First-principles data

Compound, Symmetry, Case, Functional, Remark, Result, experiment
In2GaSb2P, #44, -, WC, -, volume per atom 29.3 Å^3/atom, -
BiNbC2, P3m1, -, PET-OMat-S (machine-learned potential), doubtful: it includes the strain energy of another functional's geometry, heat of formation 0.77 eV atom⁻¹, -
NiAs-type TiAs, -, +1.6% isotropic strain within the (0001) plane, r2SCAN, without LO-TO splitting, highest phonon wavenumber at q = 0 (without LO–TO splitting) 263 1/cm, -
CsYCdN2 (cesium yttrium cadmium nitride), #115, -, LDA, -, heat of formation -0.59 eV atom⁻¹, -
C14 Laves phase ZrRu2, -, at 4.5 GPa, PBEsol, -, D(E) averaged from about 0.4 eV below to about 0.4 eV above E_F 1.026 states/eV per atom, -
Hf2Zr3NbN6, P3m1, -, r2SCAN, -, D(E) averaged from about 0.4 eV below to about 0.4 eV above E_F 0.268 states/eV per atom, -
PbSi2C3, #156, -, HSE06@PBE, -, calculated min. direct gap 2.139 eV, -
CdZnO2 (cadmium zinc oxide), #26, +2.25% isotropic strain within the (010) plane, PET-OMat-S (machine-learned potential), -, volume per atom 14.8 Å^3/atom, -
Al6P3As2Sb, #156, -, PBEsol, -, volume per atom 22.6 Å^3/atom, -
intermetallic TiRuNiPt, #99, -, RPBE, doubtful: it includes the strain energy of another functional's geometry, heat of formation -0.26 eV atom⁻¹, -
MoAg, R-3m, -, EAM (force field), -, "C44 30.82 GPa; Poisson's ratio ν_H in the Hill approximation 0.365; polycrystalline P-wave velocity 4.327 km s⁻¹; speed of sound (shear waves, polycrystal) 1.994 km s⁻¹; Debye temperature derived from elastic moduli 258.1 K", -
SiGe3O8, #71, at 1.5 GPa, PBEsol, -, maximum first-shell bond length around oxygen 1.917 Å; dilatation ΔV/V -0.618 %, -
Ga3PSb2, Imm2, "-3.6% biaxial strain in the (010) plane, other dimensions held", r2SCAN, -, lowest q = 0 optical phonon frequency ν_opt (minus sign if imaginary) 50.02 1/cm, -
L12 Ni3Fe, Pm-3m, -, PBEsol, -, D(E) averaged from about 0.2 eV below to about 0.2 eV above E_F 0.757 states/eV per atom; Fermi-surface average of v_F 2.875 10⁵ m/s; electron spin polarization in an energy window around E_F -58.88 %; largest on-site spin moment 2.828 Bohr magnetons; orientationally averaged unscreened plasma frequency 5.907 eV; direction-averaged resistivity scaling figure of merit (ρ_0λ) 8.405 10⁻¹⁶ Ω m², "ordered moment 2.97 μB (Cu3Au type (L1_2), for Fe, 298 K, neutron diffraction and magnetization)"
Ba3PdMnO6 (barium palladium manganese oxide), #167, -, PBE+U, -, heat of formation -2.37 eV atom⁻¹, -
intermetallic Fe2Pt3PdNi2, #25, -, PBE, doubtful: it includes the strain energy of another functional's geometry, heat of formation -0.15 eV atom⁻¹, -
Hf2TiC3 (hafnium titanium carbide), #139, -, PBEsol, -, mass density 10.56 g/cc; mean distance to the closest neighbouring atom 2.208 Å; length of lattice vector a 3.202 Å; length of lattice vector c 13.52 Å; mean Ti-site bond distance (CN = 6) 2.242 Å, -
LaSnAlTiO6, #216, -, r2SCAN, -, m_e* 1.51 mₑ, -
alpha-FeSi2, -, uniaxial strain ε = -0.75% along [100], LAK, -, D(E) averaged from about 0.2 eV below to about 0.2 eV above E_F 0.308 states/eV per atom; Fermi-surface average of v_F 2.768 10⁵ m/s; energy difference ΔE with respect to the unstrained lattice 0.864 meV atom⁻¹; tension-positive uniaxial stress -2.773 GPa, -
InTe (indium telluride), #194, -, PET-MAD-S 1.6 (machine-learned potential), -, volume per atom 36.4 Å^3/atom, InTe (Fm-3m): volume 29.22 Å³/atom (diffraction)
rock-salt SnSe, Fm-3m, -, LDA, -, bulk modulus B 61 GPa, "SnSe (alpha-SnSe, GeS type, orthorhombic Pnma): bulk modulus 31.1 GPa (synchrotron powder XRD in DAC)"
Cu3Au-type Pt3In, -, -, r2SCAN, -, D(E) averaged from about 0.2 eV below to about 0.2 eV above E_F 0.725 states/eV per atom; Fermi-surface average of v_F 4.135 10⁵ m/s; shear modulus (VRH average) 70.99 GPa; Young's modulus (Voigt–Reuss–Hill average) 192.2 GPa; C11 286.9 GPa; C12 186.1 GPa, -
trigonal Se, -, -, PBE, doubtful, volume per atom 29.6 Å^3/atom, volume 27.10 Å³/atom (diffraction)
NiAs2 (nickel arsenide), #15, "+3% [001] uniaxial strain, lateral dimensions fixed", PBEsol, -, energy difference ΔE with respect to the unstrained lattice 13.67 meV atom⁻¹; tension-positive uniaxial stress 8.330 GPa, -